Calculated properties

* SnS containing 10^18.56 Na atoms/cm³, grown at 300 °C and anion richness 1 (0 = anion-poor, 1 = anion-rich): HSE (33% exact exchange) defect energies in mass action (remark: an upper limit) log10(compensating charge concentration [cm^-3]) 12
* Cu2 Pb1 S4 Si1 (Pmn21, no. 31): r2SCAN+rVV10, averaged at 300 K direction-averaged hole mass 0.98 m_e
* H1 N2 Ti6 (P-31m, no. 162): r2SCAN average volume per atom 12.2 Å³/atom
* orthorhombic silver sulfate (Fddd, no. 70), N atom occupying an O lattice site (N_O): r2SCAN, against HSE06's band edges donor ionization energy 2.15 eV, EA − EV 1.49 eV, depth ΔE of the deepest defect level from the closer of Ec and Ev 1.49 eV
* P1 Pt5 Zn1 (P4/mmm, no. 123), (001)-oriented surface: r2SCAN work function φ 5.43 eV
* Na8 O5 (Cmmm, no. 65): r2SCAN net magnetic moment μ 0.00 μB/atom
* Al1 La1 Si3 (I4mm, no. 107), (101)-oriented surface: r2SCAN E_surf 0.76 J/m²
* SiGe grown at 650 °C with 20% Ge and Ga doping of 10^19.4 cm⁻³: HSE (25% exact exchange in Si, 33% in Ge) defect energies with mass action (remark: an upper limit) log10(compensating charge concentration [cm^-3]) 12
* As1 O25 Ta9 (I-4, no. 82), (101)-oriented surface: r2SCAN E_surf 1.09 J/m²
* Ca3 Mg2 Sb2 Te2 (R-3m, no. 166): r2SCAN enthalpy of formation -1.35 eV/atom
* O6 Ra2 Ta1 Y1 (Fm-3m, no. 225): r2SCAN enthalpy of formation -3.41 eV/atom
* Cd3 Mg1 S4 (P-43m, no. 215): BEEF-vdW net magnetic moment μ 0.00 μB/atom
* ZnMo6S8 (P1): a learned potential, on a structure that the potential relaxed and DFT didn't volume of the MLFF-optimized structure without DFT optimization 18.09 Å³/atom, energy of formation ΔEf from a machine-learned interatomic potential at the geometry optimized with that potential rather than DFT -0.726 eV/atom, ML-potential decomposition energy (negative if stable, structure relaxed by the potential and not by DFT) 73 meV per atom
* AlOF (Pmmn): r2SCAN ion-clamped dielectric constant (r²SCAN) 2.38
* Ba3 Pt2 (R-3, no. 148): r2SCAN enthalpy of formation -0.77 eV/atom
* potassium-doped Cu2O with a dopant concentration of 10^18 cm⁻³, annealed at 400 °C after growth at 600 °C, an anion share of 0 and a hydrogen partial pressure of 10^−1 bar: our DFT code (r2SCAN) (remark: hydrogen from H2 or its compound with the anion, whichever gives it the lower chemical potential) acceptor depth 0.145 eV, log10(compensating charge concentration [cm^-3]) 13.69
* Ge, doped with 10^19 cm⁻³ Ga, grown at 900 °C: VASP (PBEsol) (remark: in holes, at the solubility limit) log₁₀(doping limit/cm⁻³) 20.96
* alpha-GaO(OH) (Pnma): HSE06 theoretical bandgap energy 5.46 eV [expt.: GaO(OH) (Pnma): band gap = 4.9 eV (nanostructure, UV-vis absorption)]
* gallium-doped GeO2 with a dopant concentration of 10^15 cm⁻³, annealed at 1025 °C after growth at 1100 °C, an anion share of 1 and a hydrogen partial pressure of 10^0 bar: VASP (PBEsol with hybrid band edges) (remark: hydrogen from H2 or its compound with the anion, whichever gives it the lower chemical potential) acceptor depth 0.178 eV
* Cu7 Pd1 (Im-3m, no. 229): PBE net magnetic moment μ 0.00 μB/atom
* B1 Re2 (I4/mcm, no. 140): PBE crystallographic density Dx 18.17 g/cm^3, energy above the convex hull of competing phases 81 meV per atom, atomization energy per atom 7.48 eV/atom, DOS at the Fermi level 0.42 per eV per atom
* F4 Sn1 Zn1 (P-1, no. 2): HSE06 theoretical bandgap energy 4.27 eV
* GaP, doped with 10^17 cm⁻³ Be, grown at 1000 °C with anion share 0.5: VASP (PBEsol) decimal logarithm of the hole number density per cubic centimetre 16.98, acceptor depth 0.0392 eV, log10(compensating charge concentration [cm^-3]) 13.51, supersaturation of the dopant -1.37 eV
* ThCo2GaGe (I4mm): r2SCAN theoretical bandgap energy 0.00 eV